Computed values

## ZnHgMgSe₃ (Pmm2)
PET-OMat-S (machine-learned potential) results
bulk modulus: 47 GPa

## CoMnSrP₂ (I4̄m2)
PBEsol+DMFT results
largest lasting moment of a d shell in the paramagnet: 0.384 μB
largest instantaneous moment of a d shell: 1.959 μB
mass enhancement of the quasiparticles: 1.359

## LaY3TeSe3At4 (Cm)
r2SCAN+D3(BJ) results
remark: doubtful: the cells may differ in a second way, such as a distortion that only some of them made, so their differences needn't come from the stated change
lattice constant a: 22.69 Å
lattice constant b: 4.574 Å
lattice constant c: 8.679 Å
β of the conventional cell: 95.26 °

## Cu₂SrO₂ (I4₁/amd)
MACE-MPA-0 (machine-learned potential) results
energy of formation: -1.48 eV/atom

## YBr₃ (C2/m)
SCAN+rVV10 results
energy of formation: -2.34 eV/atom
observed: YBr3 (R-3): formation enthalpy = -845.6 kJ/mol (298 K, solution calorimetry in 4 N HX)

## TiS₂ (P4₂/mnm), at 4 GPa
GGA-PBEsol results
calculated band gap: 0.00 eV
observed: TiS2 (CdI2 type, P-3m1) at ambient pressure: band gap = 0.3 eV (single crystal)

## ZnPd₂Zr (P6₃/mmc)
GAM results
volume: 17.9 Å³/atom

## In₂Ni (Fm3̄m)
LDA results
volume: 18.6 Å³/atom

## Al3AsSb2 (I-4m2), -1.5% uniaxial strain along [001]
RS-DDH results
calculated smallest direct gap: 1.436 eV

## Fe₉Ge (C2/m)
GGA-PBEsol results
energy of formation: -0.06 eV/atom

## hafnon (HfSiO₄), +3% biaxial strain in the (001) plane
OFR2 results
energy relative to the unstrained cell: 22.22 meV/atom
mean in-plane stress, positive in tension: 10.65 GPa

## W3Te (Pm-3n)
r2SCAN-L results
energy of formation: 0.88 eV/atom

## SrPd2P4 (I4/mmm)
r²SCAN results
remark: without LO-TO splitting
top optical phonon: 511 cm-1

## 2H-AlCuO₂, +1.6% biaxial strain in the (10-10) plane
HSEsol results
volume: 10.0 Å³/atom
observed: unstrained AlCuO2 (P63/mmc): volume = 9.99 Å³/atom (diffraction)

## TaNbAs4 (Cm), +1.5% uniaxial strain along [001]
SCAN results
calculated band gap: 0.00 eV

## HgCd₃Se₄ (P3m1)
r²SCAN results
remark: without LO-TO splitting
top optical phonon: 192 cm-1

## SiGeS2Se2 (P21)
HSE06+D3(BJ) results
remark: doubtful
hole mass (harmonic mean over directions): 1.382 m_e

## Zn₂RbCsP₂ (P3̄m1)
vdW-DF3-opt2 results
calculated smallest direct gap: 0.702 eV

## SnRbAs (P3m1)
LDA results
energy of formation: -0.40 eV/atom

## InPt₂Ti₂Sb (I4̄2d)
HSE results
calculated band gap: 1.29 eV

## LaHf2Ga2 (I4/mmm)
PET-OMat-S (machine-learned potential) results
elastic constant C44: 44.39 GPa
Poisson's ratio (Hill average): 0.339
longitudinal speed of sound in a polycrystal: 3.522 km/s
transverse speed of sound in a polycrystal: 1.739 km/s
elastic Debye temperature: 203.1 K

## InPd₇ (Fm3̄m)
HSE results
calculated band gap: 0.00 eV

## HgCdS₂ (I4̄2d), +1% biaxial strain in the (100) plane
HSE results
remark: without LO-TO splitting
top optical phonon: 282 cm-1

## Zn5CdTe5Se (Cm)
BLYP results
remark: doubtful: it includes the strain energy of another functional's geometry
energy of mixing from Cd6Te5Se and Zn6Te5Se in the Cm structure: 10.77 meV/atom

## 33R-SiC (R3m), -1% biaxial strain in the (11-20) plane
Tersoff (force field) results
energy relative to the unstrained cell: 3.540 meV/atom
mean in-plane stress, positive in tension: -5.889 GPa

## Zn₂SrBaSi₂ (P3̄m1)
GGA-PBEsol results
elastic constant C33: 73.33 GPa
elastic constant C44: 35.33 GPa
Poisson's ratio (Hill average): 0.215
longitudinal speed of sound in a polycrystal: 4.675 km/s
transverse speed of sound in a polycrystal: 2.816 km/s
elastic Debye temperature: 319.5 K

## TaCsOI₃Br (P1)
HSE06+D3(BJ) results
bulk modulus: 19 GPa

## CaBaLi₂As₂ (P3̄m1)
r²SCAN results
energy of formation: -1.21 eV/atom

## Cu₄FeS₄ (I4̄2m), +2% uniaxial strain along [001]
r²SCAN results
remark: without LO-TO splitting
top optical phonon: 365 cm-1

## SnPdSe₂ (R3̄m)
GGA-PBEsol results
elastic Debye temperature: 241.1 K

## Mg4AgPt3Sb4 (P-43m)
LAK results
energy of formation: -0.62 eV/atom

## Mo₅Nb (P2/m)
HSE12s results
volume: 15.7 Å³/atom